Computed values

GGA-PBEsol predicts that MgZn3O4 in P-43m (remark: without LO-TO splitting) has a highest Γ-point phonon frequency of 532 cm^-1.
PET-MAD-S 1.6 (machine-learned potential) predicts that Ti4Pt in R-3m has a formation energy from the elements of -0.48 eV/atom.
r²SCAN predicts that Rh2In3Sn in Fmm2 has an isotropic aggregate V_S of 2.054 km s⁻¹ and a Debye temperature (elastic) of 253.3 K.
GGA-PBEsol predicts that CaIrAg in Imma has a formation energy from the elements of -0.24 eV/atom.
r2SCAN+D3(BJ) predicts that Bi2SO6 in C2/c has an ε_s of 37.3.
GGA-PBEsol gives Ti4WGa3 in P4/mmm an electronic DOS in a window of about ±0.2 eV centered on the Fermi energy of 0.697 states/eV per atom, a C11 of 164.7 GPa, a C12 of 167.1 GPa, a C13 of 113.8 GPa, a C33 of 204.6 GPa and a C44 of 84.40 GPa.
HSE gives Rb2AuH5 in I4mm a unit-cell parameter a of 5.998 Å, a unit-cell edge length c of 9.006 Å, a theoretical density of 3.823 g/cc, an average nearest-neighbor distance of 2.015 Å, a shortest Rb–X distance (X in the first shell) of 3.008 Å and a maximum first-shell Rb–neighbour separation r_max of 3.181 Å.
In experiments on TaIrSi (Pnma), the volume is 14.64 Å³/atom (diffraction). AM05 predicts that TaIrSi in F-43m has an average volume per atom of 17.0 Å3/atom.
PET-OMAD-S (machine-learned potential) predicts that MgCdZn2Se4 in I-42m has a formation energy from the elements of -0.77 eV/atom.
r2SCAN+D3(BJ) gives BaOBr in C2/m a formation energy from the elements of -2.36 eV/atom.
LDA predicts that Ti3NbAl2N2 in P3m1 (remark: doubtful: it includes the strain energy of another functional's geometry) has a formation energy from the elements of -1.31 eV/atom.
TPSSh predicts that Sr2SeTe in R-3m has a calculated minimum direct band gap of 3.079 eV.
r²SCAN predicts that RhPt3 in Pmmm has an electronic DOS in a window of about ±0.2 eV centered on the Fermi energy of 1.801 states/eV per atom, an average Fermi velocity of 3.200 10⁵ m/s, a direction-averaged Drude plasma frequency of 7.752 eV and a (ρλ)_avg over directions of 3.668 10⁻¹⁶ Ω m².
r²SCAN gives A15 Mo3Ir (under 2.5 GPa) (remark: without LO-TO splitting) a highest Γ-point phonon frequency of 277 cm^-1.
r²SCAN predicts that K2CrH5 in P4/mmm has an average volume per atom of 15.9 Å3/atom.
r²SCAN gives VTiB2 in Amm2 (under 10 GPa) (remark: without LO-TO splitting) a highest Γ-point phonon frequency of 822 cm^-1.